crystal & symmetry & system & theory & remark & result & measured \\
\hline
ordered NbSe$_{1.5}$S$_{0.5}$ & - & freestanding sheet & GFN1-xTB (tight binding) & - & mean density of states in a window of roughly ±0.4 eV centred on E$_{F}$ 1.044 states/eV per atom & - \\
δ-Ni$_{2}$Si(010) surface & - & d$_{slab}$ = 7.4 Å & PBE & - & work function φ 4.8 eV & Ni2Si (Pnma): work function = 4.79 eV (polycrystal) \\
Re$_{3}$Ni(0001) surface & No. 194 & d$_{slab}$ = 6.6 Å & PBE & - & work function φ 5.3 eV & - \\
In2PAs & R3m & (11-20) surface, 6.4 Å film & HSE06 & - & IP 5.4 eV & - \\
L10 NiCu(110) surface & No. 123 & d$_{slab}$ = 14.0 Å & LDA & - & work function φ 5.2 eV & - \\
BaNi$_{2}$As$_{2}$(001) surface & No. 12 & d$_{slab}$ = 11.7 Å & PBE & - & mean density of states in a window of roughly ±0.2 eV centred on E$_{F}$ 0.656 states/eV per atom & - \\
AgCuAl$_{2}$(110) surface & No. 99 & d$_{slab}$ = 8.0 Å & r2SCAN & doubtful: it includes the strain energy of another functional's geometry & surface energy γ 1.1 J/m^2 & - \\
WMoS$_{2}$Se$_{2}$ & No. 6 & freestanding sheet, N = 2 layers & MS2 & doubtful & IP 4.6 eV & - \\
ordered Mg$_{0.25}$Cd$_{0.75}$O & No. 221 & - & PBE+D3 & - & K$_{0}$ 129 GPa & - \\
Sc$_{2}$CSe(11-20) surface & No. 160 & d$_{slab}$ = 11.4 Å & r2SCAN & - & surface energy γ 0.2 J/m^2 & - \\
fluorite-type Al2Cu & Fm-3m & (111) surface, 16.5 Å film & WC & doubtful: it includes the strain energy of another functional's geometry & surface energy γ 1.4 J/m^2 & - \\
C11b NbSi$_{2}$(001) surface & - & d$_{slab}$ = 8.2 Å & PBEsol & - & work function φ 4.2 eV & NbSi2 (P6222): work function = 4.34 eV \\
SnS2 & Fd-3m & (001) surface, 5.3 Å film & PBE & - & surface energy γ 0.3 J/m^2 & - \\
ordered Ge$_{0.5}$Si$_{0.5}$O$_{2}$(001) surface & No. 13 & d$_{slab}$ = 7.0 Å & PET-OMAD-S (machine-learned potential) & - & surface energy γ 1.7 J/m^2 & - \\
HfTa$_{2}$C$_{3}$ & No. 139 & neutral Ta antisite on the Hf site (Ta$_{\mathrm{Hf}}$), periodic cell with 30 atoms & PBEsol & - & mean density of states in a window of roughly ±0.4 eV centred on E$_{F}$ 0.294 states/eV per atom & - \\
NaCl-type HfC(110) surface & - & d$_{slab}$ = 8.2 Å & PBE & - & surface energy γ 3.6 J/m^2 & HfC (phase not stated): mean surface energy = 1.825 J/m² (1773 K, multiphase equilibrium) \\
ordered Cd$_{0.5}$Zn$_{0.5}$S(11-20) surface & No. 156 & d$_{slab}$ = 7.9 Å & PBE+D4 & - & calculated E$_{gap}$ 2.2 eV & - \\
LiSbO$_{3}$(11-20) surface & No. 148 & d$_{slab}$ = 7.8 Å & r²SCAN+D3(BJ) & - & surface energy γ 1.7 J/m^2 & - \\
SnBiSbTe$_{4}$ & No. 160 & - & vdW-DF-cx & - & volume per atom 33 Å^3/atom & - \\
SrCo$_{2}$As$_{2}$(101) surface & No. 139 & d$_{slab}$ = 7.5 Å & PBE & - & work function φ 4.0 eV & - \\
ordered Ga$_{0.875}$Al$_{0.125}$N & No. 8 & Si at the N position (Si$_{\mathrm{N}}$) (site 2 of 6), 1 in every 24 substituted & PBEsol & - & net spin magnetic moment per cell 1 Bohr magnetons; largest local magnetic moment (spin contribution) 0.158 Bohr magnetons & - \\
Fe$_{2}$CoNiB$_{2}$ & No. 8 & - & PBEsol & - & ΔH$_{f}$ -0.3 eV per atom & - \\
Sr$_{6}$GaBiO$_{2}$ & No. 123 & - & PBE+D3(BJ) & - & calculated E$_{gap}$ 0.0 eV & - \\
orthorhombic SrZrO$_{3}$(100) surface & No. 62 & d$_{slab}$ = 8.7 Å & PBEsol & - & average distance from each atom to its closest neighbor 2.112 Å; vertical distance between the film's topmost and bottommost nuclei 7.618 Å; minimum nearest-neighbour distance 1.924 Å & - \\
Pt$_{3}$Zn & - & (111) surface slab, ≈9 Å thick, Zn → Al substitution at the outermost Zn sites & r2SCAN & - & mean density of states in a window of roughly ±0.2 eV centred on E$_{F}$ 0.786 states/eV per atom & - \\
Nb3SnSe6S2 & - & sheet & PET-OMat-S (machine-learned potential) & - & ΔH$_{f}$ -0.7 eV per atom & - \\
HfSe2 & P21/c & (001) surface, 16.2 Å film & r2SCAN & - & electron affinity χ 4.4 eV & - \\
Hf4C3N & Pm-3m & - & r²SCAN+rVV10 & doubtful: it includes the strain energy of another functional's geometry & ΔH$_{f}$ -1.5 eV per atom & - \\
SnGe$_{2}$ & No. 156 & - & PBE & - & volume per atom 28 Å^3/atom & - \\
orthorhombic Ti$_{3}$Sn & - & - & PBE & - & a 5.770 Å; lattice constant b 10.49 Å; lattice constant c 4.746 Å; density ρ 6.062 g cm⁻³; average distance from each atom to its closest neighbor 2.835 Å; minimum nearest-neighbour distance 2.788 Å & a = 5.87, b = 10.37, c = 4.76 Å (93 K, powder X-ray diffraction, on the paper's own axes); Ti3Sn (P63/mmc): density = 6 g/cm³ \\
Sn$_{9}$Pb$_{3}$O$_{16}$ & No. 21 & - & r2SCAN & - & isotropic aggregate V$_{P}$ 3.484 km/s; aggregate shear-wave velocity V$_{S}$ 1.662 km/s; Debye temperature derived from elastic moduli 213.8 K & - \\
ordered InTe$_{0.5}$Se$_{0.5}$ & No. 160 & Bi at the Se position (Bi$_{\mathrm{Se}}$), 1 in every 7 substituted & r²SCAN+D3(BJ) & - & calculated widest DOS gap near the Fermi level E$_{F}$ 0.251 eV; calculated ε(lowest unoccupied) − ε(highest occupied) 0.000 eV & - \\